Simulation summary

[GGA-PBEsol] Al3PAs2 (Imm2), at 3 GPa (remark: without LO-TO splitting): top zone-centre optical mode = 438 cm^-1
[GGA-PBE] intermetallic AlCu (P4/mmm), ε_biax = -1% in the (110) plane (remark: without LO-TO splitting): top zone-centre optical mode = 258 cm^-1
[GGA-PBEsol] lead zinc telluride PbZnTe2 (P-4m2), using the HgZnTe2 cell parameters (remark: without LO-TO splitting): top zone-centre optical mode = 221 cm^-1
[GGA-PBE] nickel molybdenum silicide Ni6MoSi6 (P6/mmm) (remark: without LO-TO splitting): top zone-centre optical mode = 459 cm^-1
[SevenNet-0 (machine-learned potential)] hafnium nickel titanium silicide HfNiTi2Si4 (P4/mmm) (remark: doubtful: it relaxed to a cell whose proportions differ from the given one's by over 8%; without LO-TO splitting): top zone-centre optical mode = 292 cm^-1
[GGA-PBEsol] gallium aluminum nitride Ga3AlN4 (Amm2), +2% strain along the [010] axis, no transverse cell relaxation (remark: without LO-TO splitting): top zone-centre optical mode = 673 cm^-1
[DFT-LDA] breithauptite (NiSb) (P63/mmc), -1% uniaxial strain along [0001] (remark: without LO-TO splitting): top zone-centre optical mode = 278 cm^-1
[PET-OMat-S (machine-learned potential)] In2Al2AsSb3 (Imm2) (remark: without LO-TO splitting): top zone-centre optical mode = 219 cm^-1
[PET-MAD-S 1.6 (machine-learned potential)] hafnium tungsten oxide HfWO5 (I4mm) (remark: without LO-TO splitting): top zone-centre optical mode = 1035 cm^-1
[SevenNet-0 (machine-learned potential)] cobalt zirconium phosphide CoZrP2 (P4/nmm) (remark: without LO-TO splitting): top zone-centre optical mode = 373 cm^-1
[GGA-PBE] Ga2SeS (Pmn21) (remark: without LO-TO splitting): top zone-centre optical mode = 349 cm^-1 [lab value: GaSe0.5S0.5 (alloy, layered hexagonal, P63/mmc): highest zone-centre phonon 340 cm⁻¹ (Raman spectroscopy)]
[PET-OMat-S (machine-learned potential)] intermetallic Y2Ni8GaAl (Cmmm) (remark: without LO-TO splitting): top zone-centre optical mode = 401 cm^-1
[GFN1-xTB (tight binding)] zinc blende AlAs (F-43m), +1.5% strain along the [111] axis, no transverse cell relaxation (remark: without LO-TO splitting): top zone-centre optical mode = 330 cm^-1 [lab value: unstrained AlAs (zinc blende, F-43m): highest zone-centre phonon 363 cm⁻¹ (Raman)]
[MACE-MPA-0 (machine-learned potential)] tin oxide SnO2 (P42/mnm), using the RuO2 cell parameters (remark: without LO-TO splitting): top zone-centre optical mode = 879 cm^-1 [lab value: unstrained SnO2 (rutile, P42/mnm): highest zone-centre phonon 776 cm⁻¹ (single crystal, B2g, Raman)]
[MACE-MPA-0 (machine-learned potential)] magnesium zinc sulfide Mg4ZnS5 (C2/m) (remark: without LO-TO splitting): top zone-centre optical mode = 314 cm^-1
[GGA-PBEsol] aluminum indium nitride Al4InN5 (R-3m) (remark: without LO-TO splitting): top zone-centre optical mode = 787 cm^-1